Computed values

Ta2W2MoC5 (C2), at 8 GPa | PBEsol | volume 10.4 Å³ per atom
rhombohedral C2 Ti1 V1 (No. 166) | MACE-MPA-0 (machine-learned potential) | E$_f$ -0.71 eV atom⁻¹
NaCl-type SmO, at 6 GPa | PBEsol | density of states N(E) averaged over approximately E$_F$ ± 0.2 eV 3.559 states/eV per atom | average v$_F$ 0.622 10⁵ m/s | spin polarisation in the vicinity of the Fermi level 95.53 % | maximum spin magnetic moment on a single atom 5.594 μB
rhombohedral Ca1 Mg1 O1 S1 (No. 160), at 5 GPa | PBEsol | cell parameter a 3.456 Å | c-axis length 17.05 Å | mass density 3.176 g/cc | average distance from each atom to its closest neighbor 2.367 Å | shortest bond length from Mg to its first coordination sphere 2.327 Å | longest Mg–X distance (X = first-shell neighbor) 2.457 Å
GaBN2 (P3m1) | r²SCAN | CBM effective mass 0.36 m_0
hexagonal ordered Ta$_{0.5}$Nb$_{0.5}$P (No. 187), +1.5% biaxial strain in the (0001) plane | revPBE (remark: doubtful) | density of states N(E) averaged over approximately E$_F$ ± 0.2 eV 0.197 states/eV per atom
monoclinic ordered InGa$_{0.5}$Al$_{0.5}$O$_3$ (No. 8), -3% uniaxial strain along [010] | MACE-MPA-0+D3(BJ) (machine-learned potential) | ΔE vs. the undeformed cell 7.468 meV per atom | tension-positive uniaxial stress -6.957 GPa
cubic Mo3 Ti1 (No. 223) | EAM (force field) | volume 16.4 Å³ per atom
tetragonal N11 Na3 V6 (No. 100) | r2SCAN+rVV10 | CBM effective mass 1.59 m_0
L12 Ni$_3$Ge | PBE | average v$_F$ 1.592 10⁵ m/s | VRH shear modulus G 86.00 GPa | aggregate Young's modulus Y (VRH) 224.0 GPa | elastic stiffness constant C$_{11}$ 273.7 GPa | elastic stiffness constant C$_{12}$ 146.7 GPa | elastic stiffness constant C$_{44}$ 105.4 GPa [experiment: C11 = 263 GPa (L12), C12 = 143 GPa (single crystal), C44 = 103 GPa (single crystal)]
Cd7HgS8 (Cm) | SevenNet-0 (machine-learned potential) | bulk modulus B$_0$ 51 GPa
Ba2ZrTiO6 (P4/mmm), started as Pmm2 | BLYP | computed direct band gap 2.220 eV